Calculated properties

At the PET-MAD-S 1.6 (machine-learned potential) level, Si1 W1 Zr1 (Pnma) shows a bulk modulus of 180 GPa. At the SG4 level, CdNbVO6 (Amm2) shows a bulk modulus of 60 GPa. At the r2SCAN level, Pd3In (Pm-3m) shows a bulk modulus of 162 GPa. At the PET-OMat-S (machine-learned potential) level, Cl6 Ge1 K1 V1 (P312) shows a bulk modulus of 16 GPa. According to SevenNet-l3i5 (machine-learned potential), MgAg2SnTe3Se (Cm) has a bulk modulus of 37 GPa. According to r2SCAN, Bi2 K1 Mg2 Rb1 (P4mm) has a bulk modulus of 21 GPa. According to rVV10, gamma′-GaSe (remark: doubtful: it relaxed to a cell whose proportions differ from the given one's by over 8%) has a bulk modulus of 31 GPa. Experiment gives GaSe (P-6m2) a bulk modulus of 28.6 GPa (the Reuss average, which is a lower bound, from measured elastic constants). At the PBEsol level, Al1 Ca1 Pt2 Sc1 (I-4m2) shows a bulk modulus of 104 GPa. At the PBEsol level, Ca1 Co4 Sn6 (I-42m) shows a bulk modulus of 110 GPa. At the PBEsol level, Mo2 Si8 V1 W1 (Cmm2) shows a bulk modulus of 214 GPa. At the PET-OMAD-S (machine-learned potential) level, Au4 Cu2 Li1 Zn2 (C2/m) shows a bulk modulus of 127 GPa. According to PBEsol, Sn5 Te6 (C2/m) has a bulk modulus of 35 GPa. According to LDA, As1 In6 P4 Sb1 (C222) has a bulk modulus of 63 GPa. At the PET-OMAD-S (machine-learned potential) level, Al6 Hf1 Sc2 Zr3 (Imm2) shows a bulk modulus of 92 GPa. According to MACE-MPA-0 (machine-learned potential), Mo3 Nb2 (R-3m) has a bulk modulus of 271 GPa. According to PET-OMat-S+D3(BJ) (machine-learned potential), Cd2 Hg1 Mg2 Te6 Zn1 (Cm) has a bulk modulus of 40 GPa. According to r2SCAN, Be6 Ni1 O8 (Fm-3m) has a bulk modulus of 226 GPa. At the PBEsol level, Ag1 Al2 Cu1 S3 Te1 (P1) shows a bulk modulus of 71 GPa. According to PBEsol, BaAl2Ge2 (Fmmm) has a bulk modulus of 50 GPa. At the PET-OMat-S (machine-learned potential) level, Hf5 N6 Zr1 (P-6) shows a bulk modulus of 219 GPa. At the PET-OMat-S (machine-learned potential) level, HgZnSn2Sb4 (I-4) shows a bulk modulus of 36 GPa. According to PBEsol, SrLaBiZrO6 (R3) has a bulk modulus of 92 GPa. At the MACE-MPA-0 (machine-learned potential) level, CrIr4 (I4/m) shows a bulk modulus of 362 GPa. At the PET-MAD-S 1.6 (machine-learned potential) level, Nb1 Sb1 Ti1 (I4mm) shows a bulk modulus of 137 GPa. According to PBEsol, Bi1 Ga1 Sn2 (I-42d) has a bulk modulus of 41 GPa. According to PBEsol, Cu15 In4 (P4/mmm) has a bulk modulus of 131 GPa. According to PBEsol, Hf1 O3 Zn1 (R-3) has a bulk modulus of 171 GPa. At the MACE-MPA-0 (machine-learned potential) level, Au4 Hf1 Ti3 (Fmm2) shows a bulk modulus of 130 GPa. At the PET-MAD-S 1.6+D3(BJ) (machine-learned potential) level, Au1 Ba2 P1 (Fm-3m) shows a bulk modulus of 44 GPa. According to PET-OMAD-S (machine-learned potential), Ag1 Al1 La1 Y1 (F-43m) has a bulk modulus of 58 GPa. At the PBEsol level, Co2 In1 Ni2 Sb1 (P-6m2) (remark: not the ground state) shows a bulk modulus of 162 GPa. At the r2SCAN level, Ti2CuAl3 (P63/mmc) (remark: doubtful) shows a bulk modulus of 127 GPa.